Calculated properties

Compound	Space group	System	Method	V/N [Å^3/atom]	observed
ScRh2NiB	P4/mmm	-	DFT-LDA	12.5	-
Ag3AuSn2	P-3m1	-	PET-OMat-S (machine-learned potential)	20.6	-
MoO3	P63	under biaxial strain of +2.4% in the (10-10) plane	r²SCAN	12.7	unstrained MoO3 (Pnma): volume = 12.69 Å³/atom (diffraction)
TaW3Mo4	Pmmm	-	MS0	15.8	-
RbAgInF6	C2	-	DFT-LDA	17.6	-
Zr3Nb2WN6	P3m1	-	MACE-MPA-0 (machine-learned potential)	11.4	-
HfZrGeP	R3m	-	GGA-PBEsol	18.8	-
Lu2Se3	P-3m1	-	GGA-PBEsol	26.8	-
ordered In0.5Ga0.5S0.5Se0.5	Cm	-	rVV10	26.4	-
Li3Cl2At	Imm2	under biaxial strain of +2.4% in the (001) plane	AM05	25.5	-
cubic CsPbCl3	-	-	r²SCAN	36.5	volume = 35.22 Å³/atom (diffraction)
LuZrPSe	R3m	-	GGA-PBEsol	19.9	-
FePdPt2	P4/mmm	+0.75% [110] uniaxial strain	r²SCAN	14.6	-
In5AlSb6	P3m1	-	r2SCAN+rVV10	33.7	-
BaPd2Ag4	I4/mmm	-	GGA-PBEsol	19.2	-
KAlS2	I-42d	-	r²SCAN	25.0	-
HfScIn	P4/nmm	-	GGA-PBEsol	22.8	-
InGa5P3Sb3	P3m1	-	r²SCAN	25.4	-
ordered ZnGa0.5Al0.5	C2/m	-	rMS-RPBEl	15.8	-
Sc3S4	I4/mmm	-1.6% biaxial strain in the (100) plane	PET-MAD-S 1.6 (machine-learned potential)	19.3	-
Mo3SSe4Te	Cm	-1.2% biaxial strain in the (100) plane	PET-OMat-S+D3(BJ) (machine-learned potential)	19.9	-
fcc Ag	-	-1% [110] uniaxial strain	SCC-DFTB (tight binding)	19.2	unstrained Ag (Fm-3m): volume = 17.06 Å³/atom (diffraction)
B2PN	R3m	-	GGA-PBEsol	8.7	-
Sr2NiCuSb2	P-6m2	under biaxial strain of +1.2% in the (0001) plane	r2SCAN+rVV10	25.7	-